Comparing methods with experiment: lattice constant c

### HoCo3B2 (P6/mmm)
| source | value | notes |
|---|---|---|
| GGA-PBEsol | 2.959 Å | calculated |
| expt. | 3.026 Å | 298 K |
| expt. | 3.023 Å | 298 K |

### HfSiS (P4/nmm)
| source | value | notes |
|---|---|---|
| GGA-PBEsol | 7.92 Å | calculated |
| r²SCAN | 8.026 Å | calculated |
| GGA-PBE | 8.1 Å | calculated |
| PBE+D3(BJ) | 7.932 Å | calculated |
| expt. | 8 Å | diffraction |

### Cr5Si3 (I4/mcm)
| source | value | notes |
|---|---|---|
| r2SCANh | 4.698 Å | calculated |
| GGA-PBEsol | 4.53 Å | calculated |
| PBE0 | 4.686 Å | calculated |
| r²SCAN | 4.637 Å | calculated |
| r2SCAN-L | 4.588 Å | calculated |
| expt. | 4.636 Å | tetragonal, X-ray diffraction |
| expt. | 4.64 Å | tetragonal |

### GeS2-II
| source | value | notes |
|---|---|---|
| PBE+D3(BJ) | 9.295 Å | calculated |
| r2SCAN+D3(BJ) | 9.104 Å | calculated |
| GGA-PBEsol | 9.012 Å | calculated |
| LDA | 9.166 Å | calculated |
| expt. | 9.14 Å | II |
| expt. | 9.143 Å | diffraction |

### Ca5Sb3 (P63/mcm)
| source | value | notes |
|---|---|---|
| r²SCAN | 6.985 Å | calculated |
| expt. | 7.025 Å | diffraction |

### BaLaCuBO5 (P4bm)
| source | value | notes |
|---|---|---|
| r²SCAN | 7.556 Å | calculated |
| GGA-PBEsol | 7.5 Å | calculated |
| expt. | 7.505 Å | diffraction |

### K2NiF4-type Sr2RuO4
| source | value | notes |
|---|---|---|
| HSE | 12.71 Å | calculated |
| r²SCAN | 12.8 Å | calculated |
| LDA | 12.54 Å | calculated |
| GGA-PBEsol | 12.72 Å | calculated |
| PBE0 | 12.7 Å | calculated |
| expt. | 12.74 Å | K2NiF4 type |
| expt. | 12.728 Å | K2NiF4 type |
| expt. | 12.729 Å | 100 K, diffraction |

### ScAg4 (I4/m)
| source | value | notes |
|---|---|---|
| r²SCAN | 4.064 Å | calculated |
| GGA-PBEsol | 4.035 Å | calculated |
| expt. | 4.069 Å | diffraction |

### Ca4OCl6 (P63mc)
| source | value | notes |
|---|---|---|
| r²SCAN | 6.85 Å | calculated |
| expt. | 6.86 Å | - |
| expt. | 6.833 Å | single crystal, 173 K, single-crystal X-ray diffraction |

### La3Ni13B2 (P6/mmm)
| source | value | notes |
|---|---|---|
| GGA-PBE | 10.96 Å | calculated |
| expt. | 10.986 Å | 298 K |
| expt. | 10.942 Å | 298 K |

### WC-type HfS (P-6m2)
| source | value | notes |
|---|---|---|
| GGA-PBEsol | 3.406 Å | calculated |
| r²SCAN | 3.435 Å | calculated |
| GGA-PBE | 3.446 Å | calculated |
| expt. | 3.435 Å | hexagonal |

### CeB4 (P4/mbm)
| source | value | notes |
|---|---|---|
| LDA | 4.016 Å | calculated |
| PBE0 | 4.024 Å | calculated |
| r²SCAN | 4.075 Å | calculated |
| HSE | 4.121 Å | calculated |
| GGA-PBEsol | 4.041 Å | calculated |
| expt. | 4.101 Å | diffraction |
| expt. | 4.091 Å | tetragonal |
| expt. | 4.092 Å | UB4 type |